PBE run on PbO, 2D slab finished: E_vac − E_VBM = 4.7 eV
r2SCAN run on Pb2HfTiO6 (Fm-3m), uniaxially strained by +2.4% along [110] finished: ΔE vs. the undeformed cell = 4.247 meV atom⁻¹, uniaxial stress σ (positive in tension) = 4.610 GPa
vdW-DF-C09 run on Rh2P (Pnma), cell parameters taken from Co2P finished: near-Fermi-level density of states (DOS, window half-width ≈ 0.4 eV) = 0.438 states/eV per atom
HSE06 run on In6P5N (P31m), cell parameters taken from In6As5N finished: computed band gap E_g = 0.3 eV
PBE run on SrTiO3 (Pm-3m), at 20 GPa finished: average volume per atom = 11 Å^3/atom; vs observed: SrTiO3 (Pm-3m) at ambient pressure: volume 11.85 Å³/atom (diffraction)
PET-OMAD-S (machine-learned potential) run on ordered Hf0.25Ti0.75Si (Pm), Pm ordered phase, 30% dissimilar pairs finished: formation energy from the elements = -0.9 eV per atom
PBEsol run on Li3N (P6/mmm), +3% (10-10) biaxial strain, out-of-plane dimension fixed (remark: doubtful) finished: mean electronic dielectric constant ε_∞ = 6.057
PBEsol run on HfMoSi2 (Pmm2) finished: formation energy from the elements = -0.4 eV per atom